DFT results

We ran DFT (PBEsol) on C3 Ti2 Zr1 (I4/mmm) (constrained to the Ti2VC3 lattice) and found that its mean NN distance is 2.049 angstrom and its Zr-site bond length averaged over the 6 nearest neighbours is 2.137 angstrom.
When half-Heusler LiZnAs (F-43m) is calculated with DFT (PBEsol), the Hill-averaged shear modulus G_H is 43.90 GPa, the Hill-averaged Young's modulus is 106.0 GPa, the elastic stiffness coefficient c11 is 109.8 GPa, the elastic stiffness coefficient c12 is 35.69 GPa, the elastic stiffness coefficient c44 is 49.16 GPa and the Poisson's ratio (Hill) is 0.207.
We ran rVV10 on cubic Na2S and found that its average volume per atom is 23 A^3/atom. Measurements on it find a volume of 23.39 Å³/atom (diffraction).
We ran GFN1-xTB (tight binding) on Se1 Ti1 (P-6m2) (constrained to the TiS lattice) and found that its computed E_g is 0.0 eV.
When C2 Ti1 Zr1 (P4/nmm) (2/2 superlattice) is calculated with DFT (PBEsol), the theoretical density is 5.930 g/cc, the mean NN distance is 2.160 angstrom, the unit-cell parameter a is 3.194 angstrom, the lattice constant c is 8.954 angstrom, the average distance between Zr and its 6 nearest neighbours is 2.281 angstrom and the average distance between Ti and its 6 nearest neighbours is 2.223 angstrom.
We ran WC on zinc-blende ZnTe and found that its computed E_g is 1.2 eV. In experiments on ZnTe (F-43m), the band gap is 2.2 eV (sphalerite).
When Cu3 Pt1 (Pm-3m) is calculated with DFT (r2SCAN), the minimum optical phonon frequency ω_min at the Γ point (imaginary modes negative) is 138.7 1/cm.
When AlB2-type TiB2 (P6/mmm) is calculated with DFT (LDA), the density of electronic states g(E) within roughly 0.4 eV on either side of the Fermi level is 0.127 states/eV per atom.